## 15R-zinc monosulfide, +1.5% isotropic strain within the (0001) plane
DFT (LDA) results
atomic volume: 19 Å3/atom
observed: unstrained ZnS (15-layer polytype, R3m): volume = 19.85 Å³/atom (diffraction)

## LaPdSi (P-6m2), +2.4% uniaxial strain along [1-100]
hybrid DFT (HSE06) results
DOS near EF (about ±0.2 eV): 0.583 states/eV per atom
average band velocity magnitude at EF: 4.895 10⁵ m/s
energy difference ΔE with respect to the unstrained lattice: 3.581 meV/atom
longitudinal stress in uniaxial tension (+) or compression (−): 1.817 GPa

## AgF₆Fr₂Ga (Fm-3m, No. 225), (111) plane strained biaxially by +1.5%, remaining dimensions unchanged
DFT (PBEsol) results
remark: without LO-TO splitting
maximum zone-center phonon frequency (no LO-TO splitting): 471 cm^-1

## cadmium monoxide (CdO) (R3m, No. 160), uniaxially strained by -2% along [0001]
DFT (r2SCAN) results
remark: without LO-TO splitting
maximum zone-center phonon frequency (no LO-TO splitting): 452 cm^-1
observed: unstrained CdO (rocksalt, Fm-3m): highest zone-centre phonon = 262 cm⁻¹ (infrared measurements)